Simulation summary

YCu2As2 (P-3m1) by HSE06 hybrid DFT => calculated E_gap 0.0 eV
LuSc3In2N6 (P3m1) by HSE06 hybrid DFT => calculated E_gap 1.5 eV
ordered Mg0.5Zn0.5RhN (P4/mmm) by WC => calculated E_gap 0.0 eV
CaLa2TiO6 (R-3) by LC-ωPBE => calculated E_gap 10.5 eV
CoNi3Si8 (Pm-3m), -1.5% uniaxial strain along [110] by HSE06 hybrid DFT => calculated E_gap 0.0 eV
ordered Mg0.4Zn0.6S (I-4m2) by optB86b-vdW => calculated E_gap 2.5 eV
ZnCrF6 (R-3) by MS-B86bl => calculated E_gap 0.0 eV
Ti5NbRh2 (P-4m2) by DFT-LDA => calculated E_gap 0.0 eV
NbMoB2 (Pmc21) by r2SCAN meta-GGA => calculated E_gap 0.0 eV
ordered Sn0.25Si0.75 (Cm) by CAM-B3LYP => calculated E_gap 3.5 eV
ordered Hg0.2Cd0.8Se0.2Te0.8 (R3m), (0001)-plane biaxial strain: +1.5% by HSE06 hybrid DFT => calculated E_gap 0.8 eV
Li2CaI4 (C2/m) by evGW0@r2SCAN => calculated E_gap 6.7 eV
beta-barium fluorozirconate, (001)-plane biaxial strain: +3% by GW (G0W0@HSE06) => calculated E_gap 10.9 eV
Ag3AuSe2 (R32), at the lattice parameters of Ag3AuS2 by MS2 => calculated E_gap 0.8 eV [experiment: unstrained Ag3AuSe2 (I4132): band gap = 0.9 eV (powder, diffuse reflectance)]
NiSiP2 (C2) by DFT (PBEsol) => calculated E_gap 0.0 eV
Ga2AlP3 (I-4m2), (001)-plane biaxial strain: +1.5% by HSE06 hybrid DFT => calculated E_gap 2.1 eV